Calculated properties

| Compound | Symmetry | System | experimental value | Method | Remark | Enthalpy of formation [eV/atom] |
|---|---|---|---|---|---|---|
| Co₁₀NiCu | P3m1 | - | - | GGA-PBE | doubtful | 0.02 |
| SiS₂ | Pa3̄ | - | SiS2 (Ibam): formation enthalpy -250 kJ/mol, or -0.88 eV/atom (298 K, thermochemical tables) | r²SCAN+D3(BJ) | doubtful: it includes the strain energy of another functional's geometry | -0.31 |
| Li2NbOF5 | P31 | - | - | GGA-PBE | - | -3.04 |
| HfZrO4 | C2/m | - | - | LDA | doubtful: it includes the strain energy of another functional's geometry | -3.81 |
| NbWO₄ | I4̄m2 | - | - | GGA-PBE | doubtful: it includes the strain energy of another functional's geometry | -2.14 |
| LiAu₂ | Cmmm | - | - | SevenNet-l3i5 (machine-learned potential) | - | -0.34 |
| Pb₃STe₂ | P3̄m1 | - | - | PET-OMAD-S (machine-learned potential) | - | -0.42 |
| V2Te2P | - | sheet | - | PET-OMat-S (machine-learned potential) | - | -0.51 |
| La₂YAlO₆ | C2/m | - | - | GGA-PBEsol | doubtful: it includes the strain energy of another functional's geometry | -3.58 |
| CaZrPd₂Pb | Cmmm | - | - | GGA-PBEsol | - | -0.60 |
| SbVAs₂Cl₂ | P3m1 | - | - | PET-OMat-S (machine-learned potential) | doubtful: it includes the strain energy of another functional's geometry | -0.24 |
| gamma-TiFeH₂ | Cmmm | initial space group P2/m | - | MACE-MPA-0 (machine-learned potential) | not the ground state | -0.33 |